Computed values

r2SCAN+D3(BJ) predicts that trigonal CGeSi2 (P3m1) has a volume of 15.0 Å³/atom.
GFN1-xTB (tight binding) predicts that monoclinic Ni3PdSi4 (Pm) (+0.75% biaxial strain in the (001) plane) (remark: doubtful: it relaxed to a cell whose proportions differ from the given one's by over 8%) has a volume of 14.4 Å³/atom.
LDA predicts that CuPt-ordered GaInP2 (R3m) (-1% biaxial strain in the (0001) plane) has a volume of 22.0 Å³/atom.
PBEsol predicts that Ge3SiC (R3m) (-3% uniaxial strain along [0001]) has a volume of 17.5 Å³/atom.
SevenNet-0 (machine-learned potential) gives Sb (Pm-3m) a volume of 30.0 Å³/atom. Experiment gives it a volume of 31.55 Å³/atom (diffraction).
MACE-MPA-0 (machine-learned potential) predicts that ThP2 (P4/nmm) has a volume of 21.6 Å³/atom.
r2SCAN gives Ag2Cu3InSn2 (Pm) (+2% biaxial strain in the (100) plane) a volume of 18.4 Å³/atom.
PET-OMat-S (machine-learned potential) gives GaAl3Sb2As2 (Pm) (-1% uniaxial strain along [010]) a volume of 26.6 Å³/atom.
rev-vdW-DF2 predicts that orthorhombic Mo2NbTi (Imm2) has a volume of 16.3 Å³/atom.
AM05 gives cubic GaN4Sc3 (P-43m) a volume of 13.5 Å³/atom.
PBEsol gives InTe (Fm-3m) (-3.6% biaxial strain in the (001) plane) a volume of 28.0 Å³/atom. Measurements on unstrained InTe (Fm-3m) find a volume of 29.22 Å³/atom (diffraction).
revPBE predicts that B2 CuPd (Pm-3m) (+2% biaxial strain in the (001) plane) has a volume of 14.1 Å³/atom. As measured, unstrained CuPd (Pm-3m) has a volume of 13.34 Å³/atom (diffraction).
PBEsol gives MgSO4 (I-4) a volume of 17.3 Å³/atom. When MgSO4 (Pnma) is measured, the volume is 11.39 Å³/atom (300 K, diffraction).
PBE gives hexagonal BaCdPt (P-6m2) a volume of 29.5 Å³/atom.
PBEsol predicts that cubic AlCoZn (F-43m) has a volume of 14.4 Å³/atom.
r2SCAN predicts that Al4N3F3 (C2) (+1% biaxial strain in the (001) plane) has a volume of 9.8 Å³/atom.